We ran PET-OMat-S (machine-learned potential) on TaRuIrCo (Pmmm) (-0.8% uniaxial strain along [100]) and found that its strain energy per atom is 0.571 meV atom⁻¹ and its uniaxial stress (tension positive) is -1.634 GPa.
When Zr2NiAuIn (Cmmm) is calculated with DFT-PBE, the DOS within ~0.2 eV of E_F is 0.585 states/eV per atom.
When Sn2Ge2SSe3 (Pm) (+3% biaxial strain in the (001) plane) is calculated with HSE06@PBE, the calculated minimum direct energy gap is 1.637 eV.
We ran optB88-vdW on KLaTi2O6 (P4/mmm) and found that its volume is 12.1 Å^3/atom.
When NaAgH2O2 (Pma2) (+1.2% biaxial strain in the (010) plane) is calculated with vdW-DF-cx (remark: doubtful), the hole effective mass (harmonic mean over directions) is 2.420 m_e.
We ran hybrid DFT (HSE06) on Y2Sc2AlInN6 (P2/m) and found that its calculated minimum direct energy gap is 1.969 eV.
When blue gold (AuIn2) is calculated with DFT-PBE, the DOS within ~0.2 eV of E_F is 0.347 states/eV per atom, the average v_F is 11.72 10⁵ m/s, the Hill-averaged shear modulus G_H is 16.75 GPa, the Young's modulus (Voigt–Reuss–Hill average) is 45.72 GPa, the elastic constant C11 is 77.12 GPa and the elastic constant C12 is 45.91 GPa.
We ran DFT-PBE on antifluorite K2Se and found that its calculated electronic band gap is 2.09 eV.
When Zr2Sn3Se10 (C2/m) (+3% biaxial strain in the (100) plane) is calculated with r2SCAN+rVV10, the strain energy per atom is 12.53 meV atom⁻¹ and the average in-plane normal stress (+ tensile, − compressive) is 2.421 GPa.
In experiments on unstrained V3Si (Pm-3n), the volume is 13.30 Å³/atom (diffraction). We ran DFT-PBEsol on A15 V3Si (Pm-3n) (+0.5% biaxial strain in the (111) plane) and found that its volume is 12.6 Å^3/atom.
When ScPb2BiO6 (Fm-3m) is calculated with DFT-PBE, the unit-cell edge length a is 8.364 Å, the mass density is 8.678 g cm⁻³ and the mean nearest-neighbour distance is 2.261 Å.
We ran MACE-MPA-0 (machine-learned potential) on ordered Ga0.5Al1.5O3 (R3) and found that its formation energy from the elements is -2.87 eV atom⁻¹.
We ran PET-MAD-S 1.6 (machine-learned potential) on Hf2Zr3CN4 (R-3m) (+1% biaxial strain in the (0001) plane) and found that its strain energy per atom is 2.942 meV atom⁻¹ and its average in-plane normal stress (+ tensile, − compressive) is 3.858 GPa.
We ran HSE06@PBE on a nanosheet of GaN and found that its IP is 6.20 eV.
We ran PET-OMAD-S (machine-learned potential) on Ni3PtSi4 (Pm) and found that its volume is 12.6 Å^3/atom.
When ordered Sn0.5Ge0.5Te (Pm) is calculated with SevenNet-l3i5 (machine-learned potential), the formation energy from the elements is -0.19 eV atom⁻¹.